| formula | space group | system | functional | remark | result | experiment |
|---|---|---|---|---|---|---|
| InNTiY2 | No. 123 | - | PBEsol | - | transverse speed of sound in a polycrystal 3.341 km/s; elastic Debye temperature 411.4 K | - |
| Cu2InBTe2Se2 | P1 | - | r2SCAN+D4 | - | energy of formation -0.2 eV/atom | - |
| AsB2N | No. 115 | +1% biaxial strain in the (001) plane | LDA | - | energy relative to the unstrained cell 2.505 meV/atom; mean in-plane stress, positive in tension 4.496 GPa | - |
| CIrNPtSr2 | No. 22 | - | HSE06 | - | volume 19 Å³/atom | - |
| Ag3F7Ti | No. 160 | +1% uniaxial strain along [11-20] | TASK | - | computed band gap 2.8 eV | - |
| HfP2ScTi2 | No. 107 | - | PBEsol | - | density of states within about 0.2 eV of the Fermi level 0.715 states/eV per atom; shear modulus (Hill average) 88.43 GPa; Young's modulus (Hill average) 220.6 GPa; elastic constant C11 218.6 GPa; elastic constant C12 126.8 GPa; elastic constant C13 78.93 GPa | - |
| Ba2LaLuP4Pd4 | No. 12 | - | PBEsol | - | longitudinal speed of sound in a polycrystal 4.411 km/s; transverse speed of sound in a polycrystal 2.260 km/s; elastic Debye temperature 272.4 K | - |
| CaLuMgO6W | No. 8 | - | PBEsol | - | lowest optical phonon at the zone centre (negative if imaginary) 116.2 cm⁻¹ | - |
| ordered GaP0.2As0.6Sb0.2 | No. 44 | - | r2SCAN | - | lowest optical phonon at the zone centre (negative if imaginary) 54.76 cm⁻¹ | - |
| AsAuCaSr | No. 216 | - | PBEsol | - | energy of formation -0.9 eV/atom | - |
| Zr3TeSe5 | P31m | on the lattice of Ti3TeSe5 | GAM | - | density of states within about 0.2 eV of the Fermi level 0.271 states/eV per atom | - |
| Se6SnZr2 | No. 164 | - | PBE0 | - | computed smallest direct gap 2.368 eV | - |
| InGa3P3As | Amm2 | -1% uniaxial strain along [001] | PBEsol | without LO-TO splitting | top optical phonon 358 cm-1 | - |
| 1T-HfSe2 | No. 164 | -1% uniaxial strain along [11-20] | LDA | - | computed smallest direct gap 1.308 eV | unstrained HfSe2 (1T, P-3m1): smallest direct gap 2.02 eV (reflectivity) |
| In2Mg | No. 65 | - | r2SCAN+D3(BJ) | - | volume 23 Å³/atom | - |
| Ge2Ta3Zr | No. 42 | - | r2SCAN+SOC | - | volume 17 Å³/atom | - |